orthorhombic CaN6 (space group No. 70) by DFT-HSE06 -> computed band gap 4.78 eV
orthorhombic Ga2Cu3La (space group No. 65) by DFT-r2SCAN -> phonon-limited resistivity at 300 K along the best direction in r2SCAN 13.90 μΩ cm, ratio of the highest to the lowest resistivity by direction in r2SCAN 1.49, phonon-limited resistivity at 77 K by Ziman's formula in r2SCAN 3.02 μΩ cm, rise of the phonon-limited resistivity with temperature at 300 K in r2SCAN 0.352 % per K, Drude lifetime of the electrons at 300 K in r2SCAN 10.1 fs, plasma energy in r2SCAN 5.38 eV
tetragonal Sc2VO8As (space group No. 119) by r2SCAN+rVV10 -> density 4.12 g/cm³, energy above competing phases 1 meV/atom, cohesive energy 6.12 eV/atom
HoZnBiO (space group P4/nmm), temperature: 300, doping: 20 by scattering in proportion to the density of states in r2SCAN with spin-orbit coupling -> Seebeck coefficient with 10²⁰ electrons per cm³ at 300 K, with scattering in proportion to the density of states 20 μV/K, Seebeck coefficient with 10²⁰ holes per cm³ at 300 K, with scattering in proportion to the density of states 30 μV/K
NbS2Cl2 (space group C2/m) by DFT-r2SCAN -> computed band gap 1.73 eV; vs measured: band gap 1.89 eV (single crystal, 298 K, indirect, optical absorption)
trigonal Sn2CuLi2 (space group No. 164) by r2SCAN, from the optical spectrum -> plasma energy of the free electrons 5.48 eV
Hf2SnTe2 (space group R-3m) by r2SCAN+rVV10 -> computed band gap 0.00 eV
trigonal Li2Ge (space group No. 164) by DFT-PBEsol -> formation energy -0.35 eV/atom
trigonal Be2MgSrH8 (space group No. 147) by r2SCAN+rVV10 -> net magnetic moment 0.00 μB/atom
rhombohedral InYO3 (space group No. 148) by DFT-HSE06 -> computed band gap 4.66 eV; vs measured: InYO3 (P63cm): band gap 3.8 eV (powder, diffuse reflectance edge)
Te2O5 (space group P21) by DFT-r2SCAN -> net magnetic moment 0.00 μB/atom
monoclinic La2S3O12 (space group No. 15) by DFT-HSE06 -> computed band gap 7.42 eV
hexagonal Cd3Sr (space group No. 194) by DFT-r2SCAN -> density 6.40 g/cm³, cohesive energy 1.52 eV/atom, states at Fermi level 0.47 per eV per atom
trigonal NbLiTe2 (space group No. 164) by DFT-r2SCAN -> density 6.11 g/cm³, energy above competing phases 124 meV/atom, cohesive energy 3.81 eV/atom, states at Fermi level 0.41 per eV per atom
orthorhombic SrCl2O4 (space group No. 68) by DFT-HSE06 -> computed band gap 4.05 eV
orthorhombic AlNi4B4 (space group No. 71) by DFT-r2SCAN -> formation energy -0.23 eV/atom